Calculated properties

- KNaAg2C4N4 in No. 10, P = 2 GPa: DFT (PBEsol) lattice parameter along the a axis 6.470 Å, unit cell dimension b 3.598 Å, cell length c 8.697 Å, theoretical density 3.135 g/cc, mean nearest-neighbour distance 1.540 Å, shortest Ag nearest-neighbour distance 2.007 Å
- V4WRu in Cmmm: r2SCAN meta-GGA lattice parameter along the a axis 4.245 Å, unit cell dimension b 9.042 Å, cell length c 4.248 Å, theoretical density 9.954 g/cc, mean nearest-neighbour distance 2.597 Å, shortest W nearest-neighbour distance 2.604 Å
- Cu2HgPbS4 in No. 121, +2% equibiaxial strain in (001): r2SCAN meta-GGA lattice parameter along the a axis 5.740 Å, cell length c 10.90 Å, theoretical density 6.132 g/cc, mean nearest-neighbour distance 2.383 Å, shortest S nearest-neighbour distance 2.313 Å, longest S bond length in the first coordination shell 2.611 Å
- HfZrTiS6 in No. 8: r2SCAN+D3(BJ) lattice parameter along the a axis 13.17 Å, unit cell dimension b 3.577 Å, cell length c 8.494 Å, theoretical density 4.387 g/cc, mean nearest-neighbour distance 2.480 Å, conventional unit-cell parameter β 105.3 degrees
- GaAl2Sb3 in I-4m2: r2SCAN meta-GGA lattice parameter along the a axis 4.366 Å, cell length c 18.47 Å, theoretical density 4.613 g/cc, mean nearest-neighbour distance 2.669 Å, shortest Sb nearest-neighbour distance 2.665 Å, longest Sb bond length in the first coordination shell 2.676 Å
- GaAlTe2Se in No. 8: r2SCAN meta-GGA lattice parameter along the a axis 13.88 Å, unit cell dimension b 4.065 Å, cell length c 5.950 Å, theoretical density 4.766 g/cc, mean nearest-neighbour distance 2.513 Å, average bond length from Te to its 2 closest atoms 2.599 Å
- SiO2 (silica) in No. 14, -0.8% equibiaxial strain in (001): r2SCAN meta-GGA lattice parameter along the a axis 8.476 Å, unit cell dimension b 4.961 Å, cell length c 9.990 Å, theoretical density 2.325 g/cc, mean nearest-neighbour distance 1.612 Å, shortest Si nearest-neighbour distance 1.611 Å; vs experiment: unstrained SiO2 (hexagonal): density = 2650 kg/m³ (298 K)
- Cu2Al2STe3 in No. 5: r2SCAN meta-GGA lattice parameter along the a axis 12.93 Å, unit cell dimension b 5.851 Å, cell length c 5.859 Å, theoretical density 4.977 g/cc, mean nearest-neighbour distance 2.414 Å, conventional unit-cell parameter β 116.2 degrees
- Y2O2Te (yttrium oxytelluride) in No. 139, -1.6% equibiaxial strain in (110): DFT (PBEsol) lattice parameter along the a axis 3.875 Å, cell length c 12.10 Å, theoretical density 6.166 g/cc, mean nearest-neighbour distance 2.439 Å, shortest O nearest-neighbour distance 2.215 Å, longest O bond length in the first coordination shell 2.215 Å
- TaVMoRu in No. 99: r2SCAN meta-GGA lattice parameter along the a axis 3.109 Å, cell length c 6.227 Å, theoretical density 11.83 g/cc, mean nearest-neighbour distance 2.663 Å, shortest V nearest-neighbour distance 2.624 Å, longest V bond length in the first coordination shell 2.695 Å
- Na3MoO3F3 in No. 146: r2SCAN meta-GGA lattice parameter along the a axis 5.591 Å, cell length c 14.54 Å, theoretical density 3.416 g/cc, mean nearest-neighbour distance 2.020 Å; vs experiment: a = 5.631, c = 14.546 Å (diffraction)
- Cs2Cu2SSe in No. 38: r2SCAN meta-GGA lattice parameter along the a axis 5.115 Å, unit cell dimension b 5.448 Å, cell length c 15.20 Å, theoretical density 3.951 g/cc, mean nearest-neighbour distance 2.648 Å
- BeCdSnSiP4 in No. 82: r2SCAN meta-GGA lattice parameter along the a axis 5.468 Å, cell length c 11.10 Å, theoretical density 3.923 g/cc, mean nearest-neighbour distance 2.316 Å
- 6H hexagonal perovskite Ba3SrTa2O9: HSE06 hybrid DFT lattice parameter along the a axis 6.075 Å, cell length c 15.52 Å, theoretical density 6.731 g/cc, mean nearest-neighbour distance 2.137 Å, average bond length from Ba to its 6 closest atoms 2.796 Å; vs experiment: a = 6.078, c = 15.336 Å (diffraction)
- YAgO2 in No. 194, P = 8 GPa: r2SCAN meta-GGA lattice parameter along the a axis 3.414 Å, cell length c 12.28 Å, theoretical density 6.130 g/cc, mean nearest-neighbour distance 2.075 Å, shortest Y nearest-neighbour distance 2.232 Å, longest Y bond length in the first coordination shell 2.232 Å
- SnGeSSe in No. 160, +1.5% equibiaxial strain in (0001): r2SCAN meta-GGA lattice parameter along the a axis 4.040 Å, cell length c 21.00 Å, theoretical density 5.075 g/cc, mean nearest-neighbour distance 2.697 Å, shortest Ge nearest-neighbour distance 2.678 Å, longest Ge bond length in the first coordination shell 3.062 Å
- SnGeSi2O8 in No. 65: r2SCAN meta-GGA lattice parameter along the a axis 6.128 Å, unit cell dimension b 6.286 Å, cell length c 5.738 Å, theoretical density 5.641 g/cc, mean nearest-neighbour distance 1.820 Å
- CrNi2Pd in No. 123: DFT (PBEsol) lattice parameter along the a axis 3.640 Å, cell length c 3.586 Å, theoretical density 9.639 g/cc, mean nearest-neighbour distance 2.555 Å, average bond length from Ni to its 12 closest atoms 2.561 Å
- Sc2ZnAl3 in No. 25: r2SCAN meta-GGA lattice parameter along the a axis 3.195 Å, unit cell dimension b 4.418 Å, cell length c 7.626 Å, theoretical density 3.644 g/cc, mean nearest-neighbour distance 2.681 Å
- HfNbO4 in No. 119, P = 4 GPa: r2SCAN meta-GGA lattice parameter along the a axis 3.973 Å, cell length c 10.12 Å, theoretical density 6.976 g/cc, mean nearest-neighbour distance 2.034 Å, shortest Hf nearest-neighbour distance 2.040 Å, longest Hf bond length in the first coordination shell 2.120 Å
- ZrCu2Ni2Ga in Imm2: r2SCAN meta-GGA lattice parameter along the a axis 4.751 Å, unit cell dimension b 4.905 Å, cell length c 6.793 Å, theoretical density 8.506 g/cc, mean nearest-neighbour distance 2.520 Å, shortest Ga nearest-neighbour distance 2.781 Å
- WSi5C6 in C222: r2SCAN meta-GGA lattice parameter along the a axis 4.427 Å, unit cell dimension b 13.33 Å, cell length c 4.443 Å, theoretical density 5.022 g/cc, mean nearest-neighbour distance 1.911 Å
- MgBe5S2Te4 in P3m1, +1.5% uniaxial strain along [0001]: HSE06 hybrid DFT lattice parameter along the a axis 3.877 Å, cell length c 19.66 Å, theoretical density 4.177 g/cc, mean nearest-neighbour distance 2.318 Å, shortest Te nearest-neighbour distance 2.401 Å, longest Te bond length in the first coordination shell 2.655 Å
- WRu2Zn in No. 225, P = 10 GPa: r2SCAN meta-GGA lattice parameter along the a axis 6.011 Å, theoretical density 13.80 g/cc, mean nearest-neighbour distance 2.603 Å